[MACE-MPA-0 (machine-learned potential)] BaAg2Sb2 (I4/mmm): E_form = -0.49 eV/atom
[DFT-PBEsol] SrNiPdGaSi (P4/nmm), 1 + 1 superlattice: E_form = -0.66 eV/atom
[MACE-MPA-0 (machine-learned potential)] La2Y2PTeSe2 (Pm), 1 + 1 superlattice: E_form = -1.75 eV/atom
[DFT-PBEsol] L21 MnCo2Ge: E_form = -0.28 eV/atom [experiment: formation enthalpy = -126.4 kJ/mol (powder, 298 K, high-temperature direct synthesis calorimetry)]
[DFT-PBEsol] MgPb2SnS4 (C2/m): E_form = -0.72 eV/atom
[WC] MgSnN2 (Cm) (remark: doubtful: it includes the strain energy of another functional's geometry): E_form = -0.50 eV/atom
[SevenNet-0 (machine-learned potential)] Li2SiS3 (Cc): E_form = -1.06 eV/atom
[rev-vdW-DF2] ZrTiSeTe3 (Pm): E_form = -0.90 eV/atom
[PET-OMat-S (machine-learned potential)] Mg2YSi2 (I4/mmm): E_form = -0.37 eV/atom
[optPBE-vdW] Ni6MnBi (R-3m), 2 + 2 superlattice (remark: doubtful: it includes the strain energy of another functional's geometry): E_form = 0.08 eV/atom
[DFT-PBEsol] Pd4Ag2ZnHg (P4/mmm), 1 + 1 superlattice: E_form = -0.23 eV/atom
[DFT-PBEsol] Ru3AsP (P3m1), 1 + 1 superlattice: E_form = -0.29 eV/atom
[DFT-HSE06] ZnGa2S4 (P-42m): E_form = -0.84 eV/atom
[DFT-r2SCAN] Tl2K2SeS (P2_1/c), 2 + 2 superlattice: E_form = -0.89 eV/atom
[DFT-HSE06] IrSnSe (P21/c): E_form = -0.53 eV/atom
[r2SCAN+D3(BJ)] Po3AsP (P2/c), 2 + 2 superlattice: E_form = 0.18 eV/atom
[PET-OMat-S (machine-learned potential)] CaRhSi (P4/nmm): E_form = -0.84 eV/atom
[DFT-PBEsol] Fe3CoPd2 (P2/m): E_form = 0.00 eV/atom
[DFT-r2SCAN] Fe2Ni5Pd5 (Pmmm), 1 + 1 superlattice: E_form = -0.07 eV/atom
[DFT-r2SCAN] Nb2Ta2AlGa (P-3m1), 2 + 2 superlattice: E_form = -0.22 eV/atom
[DFT-HSE06] La2Lu2SiGeO (I4mm), 1 + 1 superlattice: E_form = -1.48 eV/atom
[DFT-r2SCAN] Cu4Ge2Se3S3 (Pmm2), 1 + 1 superlattice: E_form = -0.35 eV/atom
[RPA@r2SCAN] β-RbCuC2: E_form = 0.20 eV/atom
[DFT-r2SCAN] LiMgPdSn-type MnFeCoGa, 1 + 1 superlattice: E_form = -0.06 eV/atom